DFT results

1. SrCa3Zn2 in P4/mmm: GGA-PBEsol (remark: without LO-TO splitting) highest optical phonon frequency at Γ 181 cm⁻¹
2. Ag3AuTeSe in R3: GGA-PBEsol mean atomic volume 23 Å³/atom
3. NaHgI3 in C2/m: GGA-PBEsol relative permittivity εr (electronic contribution, averaged over directions) 4.695, long-wavelength index of refraction (isotropic average) 2.167
4. HfSiO4 in F-43m: DFT-LDA calculated bandgap 4.7 eV; vs measured: HfSiO4 (amorphous): band gap 6.0 eV
5. Al3B2NP4 in R3m: PET-MAD-S 1.6 (machine-learned potential) compression modulus 118 GPa
6. PbAl2S4 in I422: GGA-PBEsol mean atomic volume 22 Å³/atom
7. Fe3InSn2 in P6/mmm: MACE-MPA-0 (machine-learned potential) (remark: not the ground state) elastic stiffness constant C44 40.94 GPa, Poisson's ratio from the Hill-averaged bulk and shear moduli 0.290, polycrystalline P-wave velocity 4.381 km/s, transverse acoustic velocity vT in polycrystalline form 2.384 km/s, Debye temperature from elastic constants 301.7 K
8. NaBaAgSnSe4 in I-4: r²SCAN (remark: without LO-TO splitting) highest optical phonon frequency at Γ 235 cm⁻¹
9. V2NAs in P63/mmc: GGA-PBEsol (remark: without LO-TO splitting) highest optical phonon frequency at Γ 589 cm⁻¹
10. Cu3AsTe2Se2 in C2, +3% uniaxial strain parallel to [001]: GGA-PBEsol mean atomic volume 23 Å³/atom
11. SrRu2GeAs in I4mm, under biaxial strain of +3% in the (001) plane: GGA-PBEsol (remark: without LO-TO splitting) highest optical phonon frequency at Γ 260 cm⁻¹
12. TiVMoCo in Imm2: r²SCAN mean atomic volume 13 Å³/atom
13. CuNiO2 in C2/m, +1% (001) biaxial strain, out-of-plane dimension fixed: HSE (remark: doubtful) magnetization M 0.2 Bohr magnetons per atom
14. MgS2O6 in R3: PBEsol+D3(BJ) mean atomic volume 13 Å³/atom
15. Bi2Sb2SSeTe4 in Cm, -1% uniaxial strain parallel to [001]: r2SCAN+D3(BJ) strain-induced change in total energy 0.545 meV/atom, uniaxial stress σ (positive in tension) -0.563 GPa
16. cubic SrFeO3, under biaxial strain of +3% in the (110) plane: HSE calculated bandgap 0.0 eV; vs measured: SrFeO3 (Pm-3m): band gap 0.0 eV (film, ellipsometry)
17. Ba2As in Fm-3m: DFT-LDA mean atomic volume 37 Å³/atom; vs measured: Ba2As (I4/mmm): volume 38.07 Å³/atom (diffraction)
18. CsRb7Te4 in Pm: r2SCAN+D3(BJ) (remark: doubtful: it includes the strain energy of another functional's geometry) energy relative to the composition-weighted average of Cs2Te and Rb2Te in their Pnma forms 10.06 meV/atom
19. Ti2Pt2GeSi in R3m: DFT-LDA (remark: doubtful) εs 23
20. CuAg2SnSe4 in I-4: PET-OMat-S (machine-learned potential) mean atomic volume 26 Å³/atom
21. B2 PdLi: MS2 mean atomic volume 13 Å³/atom; vs measured: volume 13.19 Å³/atom (diffraction)
22. La4PAsSb2 in P2/m, +1% uniaxial strain parallel to [001]: r²SCAN DOS near EF (about ±0.2 eV) 0.074 states/eV per atom, strain-induced change in total energy 0.817 meV/atom, uniaxial stress σ (positive in tension) 0.822 GPa
23. AuAg in Fd-3m: HSE (remark: doubtful: it includes the strain energy of another functional's geometry) E_form 0.0 eV per atom; vs measured: Ag0.5Au0.5 (alloy, Fm-3m): formation enthalpy -0.95 kcal/mol (solid solution)
24. CdSiN2 in I-42d: r²SCAN unit-cell parameter a 4.812 angstrom, unit-cell parameter c 8.165 angstrom, mass density 5.920 g/cm³, mean nearest-neighbour distance 1.882 angstrom, minimum first-shell coordination distance d_min of N 1.747 angstrom, maximum first-shell N–neighbour separation r_max 1.747 angstrom
25. VNiSi in C2/m: SevenNet-0 (machine-learned potential) (remark: doubtful: it relaxed to a cell whose proportions differ from the given one's by over 8%; without LO-TO splitting) highest optical phonon frequency at Γ 428 cm⁻¹
26. Sn2TiS2Se4 in P-3m1, under biaxial strain of -1.5% in the (0001) plane: r2SCAN+D3(BJ) unit-cell parameter a 3.646 angstrom, unit-cell parameter c 18.33 angstrom, mass density 5.235 g/cm³, mean nearest-neighbour distance 2.600 angstrom, minimum first-shell coordination distance d_min of Se 2.662 angstrom, maximum first-shell Se–neighbour separation r_max 2.663 angstrom
27. Os4Si3Ge in R3: MS-PBEl E_form -0.2 eV per atom
28. KCo2P2 in I4/mmm: SevenNet-0 (machine-learned potential) softest optical mode frequency at q = 0 (negative if unstable) 68.22 cm⁻¹
29. SrCaPt2Ga4 in Amm2: r²SCAN mean atomic volume 21 Å³/atom
30. NbW5 in P-3m1: HSE DOS near EF (about ±0.2 eV) 0.270 states/eV per atom, Hill shear modulus 147.3 GPa, Hill-averaged Young's modulus 380.5 GPa, elastic stiffness constant C11 491.3 GPa, elastic stiffness constant C12 207.5 GPa, elastic stiffness constant C13 214.1 GPa
31. Pb3GeSe4 in R-3m: GFN1-xTB (tight binding) Hill shear modulus 44.14 GPa, Hill-averaged Young's modulus 115.1 GPa, elastic stiffness constant C11 158.6 GPa, elastic stiffness constant C12 53.10 GPa, elastic stiffness constant C13 85.62 GPa, elastic stiffness constant C33 114.2 GPa
32. Ga5PAs4 in I-4m2: DD-RSH-CAM calculated bandgap 1.6 eV; vs measured: GaP0.2As0.8 (alloy, F-43m): band gap 1.65 eV (300 K, direct, electroreflectance)